{"formula": "CaClInO2", "sg": "C2/m", "xc": "r2SCAN+rVV10", "computed widest gap near the Fermi level [eV]": 3.383, "computed gap between filled and empty levels [eV]": 3.383}
{"formula": "Cd3MgS2Se2", "sg": "Fmm2", "xc": "DFT (PBEsol)", "computed widest gap near the Fermi level [eV]": 1.181, "computed gap between filled and empty levels [eV]": 1.181}
{"formula": "chalcopyrite copper indium diselenide", "xc": "HISS", "computed widest gap near the Fermi level [eV]": 1.378, "computed gap between filled and empty levels [eV]": 1.378, "experiment": "band gap 1.0 eV"}
{"formula": "As4BGaIn2", "sg": "Pm", "xc": "HSE06 hybrid DFT", "computed widest gap near the Fermi level [eV]": 0.291, "computed gap between filled and empty levels [eV]": 0.291}
{"formula": "AgF5Se", "sg": "Cc", "case": "oxygen on the fluorine site (site 5 of 5), 1 in every 20 substituted", "xc": "HSE06 hybrid DFT", "computed widest gap near the Fermi level [eV]": 4.011, "computed gap between filled and empty levels [eV]": 0.000}
{"formula": "CaCd2P2", "sg": "P-3m1", "case": "sulfur on the phosphorus site, S doping level: 8.33%", "xc": "vdW-DF-cx", "computed widest gap near the Fermi level [eV]": 0.769, "computed gap between filled and empty levels [eV]": 0.000, "experiment": "undoped CaCd2P2 (P-3m1): band gap 1.58 eV (powder, photoluminescence)"}
{"formula": "Li5NbO5", "sg": "C2/c", "case": "neutral Li vacancy (site 1 of 3), 44-atom cell", "xc": "LC-ωPBE", "remark": "doubtful: the run may have ended in a false, metastable or unconverged electronic or spin state", "computed widest gap near the Fermi level [eV]": 5.403, "computed gap between filled and empty levels [eV]": 0.000, "largest spin moment on one atom [μB]": 0.277}
{"formula": "Cd6HgS5Se2", "sg": "R3m", "xc": "HSE06 hybrid DFT", "computed widest gap near the Fermi level [eV]": 1.000, "computed gap between filled and empty levels [eV]": 1.000}